First-principles data

## Ge$_{3}$Si$_{3}$N$_{8}$ (R3), aluminum-for-silicon substitution, 1/6 substitution
HSE06 hybrid DFT results
theoretical widest gap in the density of states around E$_{F}$: 3.908 eV
theoretical gap between the highest occupied and lowest unoccupied levels: 0.000 eV
total spin magnetic moment of the cell: 0.999 μ_B
maximum site-projected spin moment: 0.158 μ_B

## Zn$_{3}$MgO$_{4}$ (P3m1), nitrogen-for-oxygen substitution (site 4 of 4), 1/16 substitution
r²SCAN+D4 results
theoretical widest gap in the density of states around E$_{F}$: 1.065 eV
theoretical gap between the highest occupied and lowest unoccupied levels: 0.000 eV
experimental value: Mg0.25Zn0.75O (alloy, wurtzite, P63mc): band gap 3.8 eV (film, 300 K, optical absorption)

## Cd$_{3}$Mg$_{3}$S$_{5}$Se (P3m1), neutral selenium antisite on the sulfur site (site 2 of 5), 36 atoms per supercell
HSE06@PBE results
theoretical widest gap in the density of states around E$_{F}$: 2.429 eV
theoretical gap between the highest occupied and lowest unoccupied levels: 2.429 eV

## Zr$_{2}$PbBaO$_{6}$ (Pmm2), neutral oxygen vacancy (2-fold site), 30 atoms per supercell
HSE06@PBE results
theoretical widest gap in the density of states around E$_{F}$: 2.085 eV
theoretical gap between the highest occupied and lowest unoccupied levels: 1.459 eV

## W$_{2}$S$_{3}$Se (P3m1), arsenic-for-sulfur substitution (site 3 of 3), 1/12 substitution
r²SCAN+D3(BJ)-ATM results
theoretical widest gap in the density of states around E$_{F}$: 0.920 eV
theoretical gap between the highest occupied and lowest unoccupied levels: 0.000 eV

## Cd$_{2}$SSe (R3m), neutral sulfur antisite on the selenium site, 28 atoms per supercell
HSE06@PBE results
theoretical widest gap in the density of states around E$_{F}$: 1.580 eV
theoretical gap between the highest occupied and lowest unoccupied levels: 1.580 eV

## LiCH$_{3}$S$_{3}$ (Pna2$_{1}$), neutral carbon vacancy, 64 atoms per supercell
HSE03 results
theoretical widest gap in the density of states around E$_{F}$: 2.511 eV
theoretical gap between the highest occupied and lowest unoccupied levels: 2.511 eV

## VTi$_{3}$O$_{8}$ (P1), neutral vanadium interstitial, 36 atoms per supercell
DFT (PBEsol) results
theoretical widest gap in the density of states around E$_{F}$: 1.909 eV
theoretical gap between the highest occupied and lowest unoccupied levels: 0.000 eV

## Al$_{8}$As$_{7}$Sb (C2), gallium-for-aluminum substitution (site 2 of 4), 1/16 substitution
HSE06 hybrid DFT results
remark: doubtful: the k-points may have missed a band edge, or a crossing of bands
theoretical widest gap in the density of states around E$_{F}$: 1.939 eV
theoretical gap between the highest occupied and lowest unoccupied levels: 1.939 eV

## HgCdS$_{2}$ (P3m1)
revTPSS results
theoretical widest gap in the density of states around E$_{F}$: 0.326 eV
theoretical gap between the highest occupied and lowest unoccupied levels: 0.326 eV

## α-Al2O3 (R-3c)
HSE06@PBE results
theoretical widest gap in the density of states around E$_{F}$: 7.614 eV
theoretical gap between the highest occupied and lowest unoccupied levels: 7.614 eV
experimental value: band gap 8.8 eV

## GeSi$_{3}$O$_{8}$ (Cmmm), neutral oxygen vacancy (site 3 of 3), 24 atoms per supercell
PBE0@PBE results
theoretical widest gap in the density of states around E$_{F}$: 4.783 eV
theoretical gap between the highest occupied and lowest unoccupied levels: 4.783 eV

## Mn$_{5}$O$_{8}$ (C2/m)
r2SCAN meta-GGA results
remark: doubtful: this method may have relaxed the cell to another structure than the given one
theoretical widest gap in the density of states around E$_{F}$: 0.223 eV
theoretical gap between the highest occupied and lowest unoccupied levels: 0.223 eV

## MoSSe (P$\bar{6}$m2)
DFT (PBEsol) results
theoretical widest gap in the density of states around E$_{F}$: 0.659 eV
theoretical gap between the highest occupied and lowest unoccupied levels: 0.659 eV
experimental value: MoSSe (P3m1): optical gap 1.68 eV (film, 1 layer, photoluminescence)

## 3C-silicon carbide
RPBE results
theoretical widest gap in the density of states around E$_{F}$: 1.485 eV
theoretical gap between the highest occupied and lowest unoccupied levels: 1.485 eV
experimental value: band gap 2.4 eV (cubic 3C zincblende)

## ZnHg$_{2}$Cd$_{5}$Se$_{8}$ (Cm), iodine-for-selenium substitution (site 2 of 8), 12.5% I-doped
optB88-vdW results
theoretical widest gap in the density of states around E$_{F}$: 0.425 eV
theoretical gap between the highest occupied and lowest unoccupied levels: 0.000 eV

## MoWS$_{4}$ (P$\bar{6}$m2), vanadium-for-molybdenum substitution, 11.1% V-doped
DFT (PBEsol) results
theoretical widest gap in the density of states around E$_{F}$: 0.752 eV
theoretical gap between the highest occupied and lowest unoccupied levels: 0.000 eV
experimental value: undoped MoWS4 (alloy, P63/mmc): band gap 1.4 eV (photoluminescence at ambient conditions)

## GeSi13 (R3m), As substituting for Si (site 5 of 13), 1 in 39
DFT (PBE) results
remark: doubtful: the k-points may have missed a band edge, or a crossing of bands
theoretical widest gap in the density of states around E$_{F}$: 0.348 eV
theoretical gap between the highest occupied and lowest unoccupied levels: 0.000 eV

## CaMgH4 (P21/m), neutral Ca vacancy, 24-atom cell
PBE0@PBE results
theoretical widest gap in the density of states around E$_{F}$: 4.024 eV
theoretical gap between the highest occupied and lowest unoccupied levels: 4.024 eV

## Zn$_{2}$SSe (P3m1), neutral sulfur vacancy, 36 atoms per supercell
r²SCAN+D3(BJ) results
theoretical widest gap in the density of states around E$_{F}$: 1.901 eV
theoretical gap between the highest occupied and lowest unoccupied levels: 1.901 eV

## Sn$_{2}$S$_{3}$Se (Ima2)
HSE06 hybrid DFT results
theoretical widest gap in the density of states around E$_{F}$: 1.504 eV
theoretical gap between the highest occupied and lowest unoccupied levels: 1.504 eV

## SiGe (P2/m)
RPBE results
theoretical widest gap in the density of states around E$_{F}$: 0.636 eV
theoretical gap between the highest occupied and lowest unoccupied levels: 0.636 eV
experimental value: Si0.5Ge0.5 (alloy, amorphous): optical gap 1.45 eV (film, hydrogenated a-Si,Ge:H, about 50 at.% Ge, glow discharge, Tauc plot)

## Al$_{8}$Se$_{7}$S (P3m1), arsenic-for-selenium substitution (site 4 of 7), 1/28 substitution
PBE+D3 results
theoretical widest gap in the density of states around E$_{F}$: 0.683 eV
theoretical gap between the highest occupied and lowest unoccupied levels: 0.048 eV

## SnSi$_{4}$C$_{5}$ (Cm)
DFT (PBEsol) results
theoretical widest gap in the density of states around E$_{F}$: 0.958 eV
theoretical gap between the highest occupied and lowest unoccupied levels: 0.958 eV

## InAlSc$_{4}$N$_{6}$ (C2/m)
HSE06 hybrid DFT results
theoretical widest gap in the density of states around E$_{F}$: 2.009 eV
theoretical gap between the highest occupied and lowest unoccupied levels: 2.009 eV

## orthorhombic barium orthosilicate
HSE06@PBE results
theoretical widest gap in the density of states around E$_{F}$: 6.598 eV
theoretical gap between the highest occupied and lowest unoccupied levels: 6.598 eV

## GaInSc$_{2}$O$_{6}$ (R3), cadmium-for-gallium substitution, 1/4 substitution
DFT-LDA results
theoretical widest gap in the density of states around E$_{F}$: 3.220 eV
theoretical gap between the highest occupied and lowest unoccupied levels: 0.000 eV

## Ba2Sr2MoRuO8 (Amm2), neutral O vacancy (site 2 of 5), 28-atom cell
HSE03 results
theoretical widest gap in the density of states around E$_{F}$: 0.713 eV
theoretical gap between the highest occupied and lowest unoccupied levels: 0.713 eV

## cubic STO (Pm$\bar{3}$m), fluorine-for-oxygen substitution, 1/24 substitution
DFT (PBEsol) results
theoretical widest gap in the density of states around E$_{F}$: 1.949 eV
theoretical gap between the highest occupied and lowest unoccupied levels: 0.000 eV
experimental value: undoped SrTiO3 (perovskite, Pm-3m): band gap 3.3 eV

## SnHf$_{2}$SiO$_{8}$ (I$\bar{4}$m2), neutral hafnium vacancy (4-fold site), 24 atoms per supercell
DFT-LDA results
theoretical widest gap in the density of states around E$_{F}$: 2.829 eV
theoretical gap between the highest occupied and lowest unoccupied levels: 0.000 eV

## BiSbS3, Sn substituting for Bi in a sheet, 1 in 4
DFT (PBE) results
remark: doubtful: the moment doesn't fit the electron count, so bands are partly filled on this k-mesh
theoretical widest gap in the density of states around E$_{F}$: 0.296 eV
theoretical gap between the highest occupied and lowest unoccupied levels: 0.000 eV

## GeCu$_{2}$O$_{4}$ (Fddd), antimony-for-copper substitution, 1/8 substitution
DFT (PBEsol) results
theoretical widest gap in the density of states around E$_{F}$: 0.317 eV
theoretical gap between the highest occupied and lowest unoccupied levels: 0.000 eV